Formula  Symmetry  Case  Method  Calculated band gap [eV]  measured
cobalt(II) telluride  P6_3/mmc  -  PBEsol  0.00  -
Al(HF2)F2  P2_1/c  -  HSE06  10.42  -
CaMnCoGe2  P4/mmm  -  PBE  0.00  -
Li8Sr2Ga9  R3  -  r2SCAN  0.00  -
NaHg2TaBr6  Fm-3m  -  HSE06  1.29  -
NaGdTiO4  Ama2  -  r2SCAN+U  3.66  -
CsMnSb  P4/nmm  -  r2SCAN+rVV10  0.97  -
cupric chloride  Pnnm  -  r2SCAN+rVV10  1.12  -
cubic copper(I) nitride  -  -  r2SCANh  0.77  optical gap = 1.92 eV (anti-ReO3, UV-vis absorption)
lithium triborate  Cm  -  r2SCANh  5.75  LiB3O5 (Pna21): band gap = 7.75 eV (298 K, direct)
LaAgAs2  P2_1/m  non-spin-polarized  r2SCAN  0.00  LaAgAs2 (Pbcm): band gap = 0 eV (a metal, no gap)
InAlPoTe4  I-4  -  HSE06  1.98  -